DFT results

DFT-PBEsol run on HfNiGe in F-43m finished: atomic volume = 16 Å3/atom
MACE-MPA-0 (machine-learned potential) run on CsAu (caesium auride) in Pm-3m, uniaxial [001] strain of -3.6% finished: atomic volume = 41 Å3/atom; vs lab value: unstrained CsAu (Pm-3m): volume = 38.60 Å³/atom (293 K, diffraction)
PET-OMat-S (machine-learned potential) run on PbSb2O6 (lead metaantimonate) in P-31m, pressure: 12 GPa finished: atomic volume = 14 Å3/atom; vs lab value: PbSb2O6 (P-31m) at ambient pressure: volume = 14.54 Å³/atom (diffraction)
DFT-PBE run on Ti2CuAl in P4/mmm finished: atomic volume = 15 Å3/atom
DFT-r2SCAN run on breithauptite (nickel monoantimonide), pressure: 20 GPa finished: atomic volume = 15 Å3/atom; vs lab value: NiSb (P63/mmc) at ambient pressure: volume = 17.22 Å³/atom (diffraction)
Tersoff (force field) run on wurtzite beryllium monoxide in P6_3mc, pressure: 6 GPa finished: atomic volume = 7 Å3/atom; vs lab value: BeO (P63mc) at ambient pressure: volume = 6.90 Å³/atom (diffraction)
DFT-PBE run on antifluorite diberyllium carbide, -1.6% equibiaxial strain in (001) finished: atomic volume = 7 Å3/atom; vs lab value: unstrained Be2C (Fm-3m): volume = 6.77 Å³/atom (diffraction)
PET-OMat-S (machine-learned potential) run on wurtzite MgSe in P63mc, at 4.5 GPa finished: atomic volume = 25 Å3/atom
PET-MAD-S 1.6 (machine-learned potential) run on magnesite (MgCO3) in R-3c, +1.6% biaxial strain in the (10-10) plane finished: atomic volume = 10 Å3/atom; vs lab value: unstrained MgCO3 (R-3c): volume = 9.32 Å³/atom (diffraction)
DFT-PBEsol run on MoZn3 in P63/mmc finished: atomic volume = 14 Å3/atom
DFT-PBEsol run on C15 ZrW2, -1% equibiaxial strain in (110) finished: atomic volume = 18 Å3/atom; vs lab value: unstrained ZrW2 (Fd-3m): volume = 18.40 Å³/atom (diffraction)
EAM (force field) run on Ag3Pt in Pm-3m finished: atomic volume = 16 Å3/atom
PET-OMAD-S (machine-learned potential) run on Y2ScInN4 in P4mm finished: atomic volume = 13 Å3/atom
PET-OMat-S (machine-learned potential) run on MgGeN2 (magnesium germanium nitride) in R-3m finished: atomic volume = 10 Å3/atom
DFT-r2SCAN run on ordered Si0.5Ge0.5 in P-3m1 finished: atomic volume = 21 Å3/atom
PBE+D3(BJ) run on antifluorite sodium monoxide, pressure: 15 GPa finished: atomic volume = 11 Å3/atom; vs lab value: Na2O (Fm-3m) at ambient pressure: volume = 14.25 Å³/atom (diffraction)